DFT results

compound & symmetry & system & functional & remark & result & experimental value \\
\hline
PbBi2TiO6 & R32 & at 6 GPa & WC & - & CBM effective mass 3.12 m0 & - \\
FeCoPd2 intermetallic & Fm-3m & - & BLYP & - & theoretical energy gap 0.0 eV & - \\
W3TeO12 & Amm2 & - & PBEsol & - & ρ_calc 6.574 g cm⁻³; nearest-neighbor distance averaged over all atoms 1.869 Å; unit-cell parameter a 5.365 Å; unit-cell edge length b 10.73 Å; c-axis lattice parameter 7.648 Å; average of the 5 shortest interatomic distances from the Te site 1.899 Å & - \\
anatase-type SnO2 & I41/amd & - & PET-OMat-S (machine-learned potential) & - & average volume per atom 14 Å^3/atom & SnO2 (P42/mnm): volume = 11.92 Å³/atom (diffraction) \\
Li2PbGeS4 & I-4 & biaxially strained by -3% in the (001) plane & HSE06 & - & theoretical Eg (direct) 2.497 eV & - \\
β-hafnium & - & - & LDA (VWN) & doubtful: it includes the strain energy of another functional's geometry & structural energy difference ΔE relative to the hcp phase 151.5 meV atom⁻¹ & - \\
KSrCO3F & P-6m2 & +1.5% [0001] uniaxial strain & PBEsol & without LO-TO splitting & highest-frequency Γ mode without LO–TO splitting 1430 1/cm & - \\
GeSiCSn & Pmm2 & P = 16 GPa & SCAN & - & density of states N(E) averaged over approximately EF ± 0.2 eV 0.217 states/eV per atom; average Fermi velocity 9.410 10⁵ m/s & - \\
SnGe3Se4 & Pm & - & GW (G0W0 from PBE) & - & theoretical Eg (direct) 1.128 eV & - \\
rock-salt zirconium monocarbide & Fm-3m & - & SevenNet-l3i5 (machine-learned potential) & - & speed of sound (longitudinal, polycrystalline) 8.069 km/s; shear sound speed (polycrystalline) 4.799 km/s; elastic-constant Debye temperature TD 669.8 K & longitudinal speed of sound = 8.24 km/s (298 K), Debye temperature = 700 K (from elastic constants, per gram-atom basis, average or preferred value) \\
CuBi intermetallic & P63/mmc & +2.4% [1-100] uniaxial strain & PBEsol & - & density of states N(E) averaged over approximately EF ± 0.2 eV 0.404 states/eV per atom; average Fermi velocity 8.726 10⁵ m/s; E(ε) − E(0) 2.436 meV atom⁻¹; longitudinal stress in uniaxial tension (+) or compression (−) 1.760 GPa & - \\
ordered W0.5Mo0.5O3 & P4/nmm & - & PBE & - & formation enthalpy -2.1 eV per atom & - \\
Ge2SbGaTe5 & P3m1 & +2.4% uniaxial strain along [0001] & rev-vdW-DF2 & - & density of states N(E) averaged over approximately EF ± 0.2 eV 0.335 states/eV per atom; E(ε) − E(0) 1.682 meV atom⁻¹; longitudinal stress in uniaxial tension (+) or compression (−) 0.790 GPa & - \\
LiRuIn2 intermetallic & Fm-3m & - & LDA & - & average volume per atom 16 Å^3/atom & volume = 16.69 Å³/atom (diffraction) \\
ordered Hf0.5Zr0.5O2 & Cmmm & P = 12 GPa & HSE06@PBE & - & theoretical energy gap 5.8 eV & - \\
Sn3Sb4 (tin antimonide) & P63/m & - & PET-OMat-S (machine-learned potential) & - & elastic tensor component C11 15.66 GPa; elastic tensor component C12 18.03 GPa; elastic tensor component C13 14.71 GPa; elastic tensor component C33 35.57 GPa; elastic tensor component C44 8.41 GPa & - \\
simple cubic bismuth & Pm-3m & initialized in the P21/m phase & SevenNet-l3i5 (machine-learned potential) & - & average volume per atom 35 Å^3/atom & Bi (R-3m): volume = 35.07 Å³/atom (78 K, diffraction) \\
MgHfO3 & I4/mcm & - & LDA & - & theoretical Eg (direct) 2.078 eV & - \\
Sr2CoWS6 (strontium cobalt tungsten sulfide) & Fm-3m & - & vdW-DF2 & - & theoretical energy gap 0.0 eV & - \\
NbPdSi2 (niobium palladium silicide) & Pmma & - & PET-OMat-S (machine-learned potential) & without LO-TO splitting & highest-frequency Γ mode without LO–TO splitting 392 1/cm & - \\
ordered Ta0.75Nb0.25C & Cmmm & - & MS2 & - & density of states N(E) averaged over approximately EF ± 0.2 eV 0.318 states/eV per atom & - \\
Mn5CuSe6 (manganese copper selenide) & R-3 & - & MACE-MPA-0 (machine-learned potential) & not the ground state & average volume per atom 20 Å^3/atom & - \\
ordered MoS0.25Se1.75 & P3m1 & biaxially strained by -0.5% in the (0001) plane & PET-OMat-S+D3(BJ) (machine-learned potential) & - & E(ε) − E(0) 0.655 meV atom⁻¹; ⟨σ∥⟩ (tension positive) -1.092 GPa & - \\
In5BN6 & P31m & - & SCAN & - & theoretical Eg (direct) 0.376 eV & - \\